1. alpha″-Fe8N: r2SCAN magnetization M 2.34 μB per atom; vs expt.: saturation moment per atom = 2.13 μB (α′, body-centred tetragonal)
2. eta6-Sn4Cu5: r2SCAN bulk modulus B_0 95 GPa
3. ordered In0.75Al0.25As (P-43m, no. 215): r2SCAN+rVV10 E_form -0.41 eV/atom
4. AlW2 (21-30) (P-3m1, no. 164): r2SCAN work function φ 4.71 eV
5. BaAs2 (010) (Pc, no. 7), alternative slab cut: r2SCAN+rVV10 (remark: may be polar) surface formation energy 0.65 J/m^2
6. Bi3Pd2Ba3 (Cmcm, no. 63): r2SCAN+rVV10 density ρ 8.29 g/cm³, decomposition energy (negative if stable) 32 meV/atom, E_coh 3.79 eV/atom, density of states at the Fermi energy 0.35 per eV per atom
7. Sm2Mn2O7 (Fd-3m): r2SCAN V/N 11.5 Å³/atom
8. TiP2 (Pnma): r2SCAN+rVV10 particle elongation (Gibbs–Wulff construction) 1.04, Wulff shape flatness 1.03, proportion of the equilibrium particle surface occupied by the dominant facet type 23 %, Wulff-shape surface energy Σγ_hkl A_hkl/ΣA_hkl 1.429 J/m^2, formation energy at a particle size of 5 nm -0.761 eV/atom, Wadell sphericity of the Wulff polyhedron 0.96
9. Bi16LuGd15O48 (R3, no. 146): HSE06 calculated band-gap energy (incl. SOC) 3.66 eV
10. ScZr4N5 (I4/m), neutral N vacancy: r2SCAN change in net magnetic moment per vacancy 0.00 μB
11. Ag2Ba2Se3 (C2/m, no. 12): an optimally tuned hybrid (PBE-based, with a spin-orbit correction) calculated direct–fundamental bandgap difference (optimally tuned hybrid functional) 0.00 eV
12. La3ScO6 (R-3): r2SCAN shear modulus μ 45 GPa, Young modulus 121 GPa
13. AlGa3Ca3 (Imm2, no. 44): r2SCAN V/N 24.6 Å³/atom
14. GeAs2Se4 (R-3m): rev-vdW-DF2 magnetization M 0.00 μB per atom
15. lithium scandium oxide (I4_1/amd, no. 141): TASK calculated band gap E_g 5.21 eV
16. yttrium hexacyanocobaltate(III) (P6_3/mmc, no. 194), calcium interstitial (Ca_i): r2SCAN interstitial calcium binding energy 1.65 eV, insertion voltage V_ins (one Ca atom added) 0.83 V, volume change on inserting one Ca atom -19.3 Å³, change in total magnetization of the cell upon insertion of one Ca atom 0.00 μB
17. Ti2MnZnO6 (R3, no. 146): r2SCAN+U V/N 10.5 Å³/atom
18. AgZr3N (001) (Cmcm, no. 63): r2SCAN surface formation energy 1.87 J/m^2
19. ThK2O3 (C2/c, no. 15): r2SCAN magnetization M 0.00 μB per atom
20. Tl3CO3F (P6_3/m, no. 176): r2SCAN V/N 18.4 Å³/atom; vs expt.: Tl3CO3F (P21/m): volume = 18.27 Å³/atom (diffraction)
21. SnRb2O2S (010) (Cmcm, no. 63), against: Si: r2SCAN+rVV10 IE (semilocal DFT) 5.48 eV, semi-local DFT electron affinity (EA) 2.73 eV
22. tin(II) tungstate (Pnna, no. 52): HSE06 calculated band gap E_g 2.06 eV; vs expt.: band gap = 1.7 eV (α, orthorhombic)
23. Ir3Ru (I4/mmm, no. 139): r2SCAN magnetization M 0.00 μB per atom
24. IrFe4 (310) (I4/m, no. 87): r2SCAN surface formation energy 2.54 J/m^2
25. Cu24P7NSe16S16 (Cm, no. 8): r2SCANh E_form -0.25 eV/atom
26. TiLiNaF6 (P-31c, no. 163): r2SCAN E_form -3.48 eV/atom
27. Sn3AuBa (I4mm, no. 107): LDA magnetization M 0.00 μB per atom
28. BaHf(PO4)2 (C2/m): r2SCAN+rVV10 particle elongation (Gibbs–Wulff construction) 1, Wulff shape flatness 1.41, proportion of the equilibrium particle surface occupied by the dominant facet type 49 %, Wulff-shape surface energy Σγ_hkl A_hkl/ΣA_hkl 0.90 J/m^2, formation energy at a particle size of 5 nm -3.027 eV/atom, Wadell sphericity of the Wulff polyhedron 0.88
29. nickel sulphate (Cmcm, no. 63): r2SCAN density ρ 4.03 g/cm³, decomposition energy (negative if stable) -97 meV/atom, E_coh 4.57 eV/atom; vs expt.: density = 4.01 g/cm³ (orthorhombic (I), X-ray density, X-ray diffraction)
30. Ca2Al7 (R-3m), (10-11) surface: LDA surface formation energy 1.00 J/m^2
31. Al8Cd16Ag7NaS32 (I-42m, no. 121): r2SCANh E_form -0.93 eV/atom
32. CdAsP (P4_12_12, no. 92): HSE06 calculated band gap E_g 1.78 eV